## GaAl2N3 (space group P63mc), +3.6% shear strain between [1-100] and [0001]
DFT-PBE results
computed band-gap energy: 3.0 eV
observed: GaAl2N3 (alloy, P63mc): band gap 4.87 eV (film, optical transmittance and reflectance)

## HfWO5 (space group Pmn21), +0.5% biaxial strain in the (010) plane
DFT-PBE results
computed band-gap energy: 0.7 eV

## ordered Sn<sub>0.3</sub>Si<sub>0.7</sub> (space group R3m), -3% biaxial strain in the (0001) plane, other dimensions held
DFT-PBE results
computed band-gap energy: 0.0 eV

## Ti<sub>2</sub>HfBa<sub>3</sub>O<sub>9</sub> (space group Pmm2)
WC results
computed band-gap energy: 2.1 eV

## Sn<sub>2</sub>LaNaO<sub>6</sub> (space group Fm-3m)
HSE06@PBE results
computed band-gap energy: 3.0 eV

## rock-salt RbBr (space group Fm-3m)
DFT-r2SCAN results
computed band-gap energy: 4.8 eV
observed: band gap 7.4 eV (rocksalt)

## Ca2BiTaO6 (space group Pmm2)
PBE0 results
computed band-gap energy: 3.1 eV

## CoRh (space group P-6m2)
rSCAN results
computed band-gap energy: 0.0 eV

## ordered InSe<sub>0.5</sub>S<sub>0.5</sub> (space group P-6m2)
DFT-r2SCAN results
computed band-gap energy: 0.9 eV

## ordered AlIn₀.₅Ga₀.₅O₃ (space group R3)
HSEsol results
computed band-gap energy: 4.9 eV

## Zn<sub>4</sub>SSe<sub>2</sub>Te (space group Amm2)
SCAN results
computed band-gap energy: 1.1 eV

## Ti<sub>2</sub>SnN<sub>2</sub>O (space group I4mm)
DFT-PBE results
computed band-gap energy: 0.0 eV

## ordered NbAs<sub>0.5</sub>P<sub>0.5</sub> (space group Imm2), -1% uniaxial strain along [001]
DFT-PBE results
computed band-gap energy: 0.0 eV

## B2 BePd (space group Pm-3m)
DFT-r2SCAN results
computed band-gap energy: 0.0 eV

## CdSe (space group P3<sub>2</sub>21)
DFT (LDA) results
computed band-gap energy: 0.4 eV
observed: CdSe (hexagonal, P63mc): band gap 1.8 eV

## ordered Ga<sub>1.5</sub>Al<sub>0.5</sub>O<sub>3</sub> (space group Cm), +2% uniaxial strain along [001], other dimensions held
PBE+D3(BJ) results
computed band-gap energy: 2.6 eV
observed: Ga1.5Al0.5O3 (alloy, monoclinic beta, C2/m): band gap 5.15 eV (film, XPS energy loss onset)

## WSTe (space group P-6m2)
DFT (LDA) results
remark: doubtful: the gap is so narrow that the bands may be crossed or inverted
computed band-gap energy: 0.0 eV

## PdBa<sub>2</sub>H<sub>6</sub> (space group Cmce)
HSE06@PBE results
computed band-gap energy: 2.2 eV

## ReCl<sub>6</sub> (space group R-3), -1% uniaxial strain along [0001]
DFT (LDA) results
computed band-gap energy: 0.0 eV

## NbNBr (space group Pmn21), +1.5% uniaxial strain along [100], other dimensions held
DFT-r2SCAN results
computed band-gap energy: 0.0 eV

## Ti<sub>2</sub>CaSrO<sub>6</sub> (space group I-42m), +1.6% biaxial strain in the (001) plane
DFT-r2SCAN results
computed band-gap energy: 2.5 eV

## ZrSSe, sheet
DFT-r2SCAN results
computed band-gap energy: 1.0 eV

## GaSrGeH (space group P3m1), on the lattice of CaGaGeH
DFT-PBEsol results
computed band-gap energy: 0.4 eV

## HfPtSi2 (space group Pmn21), -3.6% biaxial strain in the (001) plane, other dimensions held
DFT-PBE results
computed band-gap energy: 0.0 eV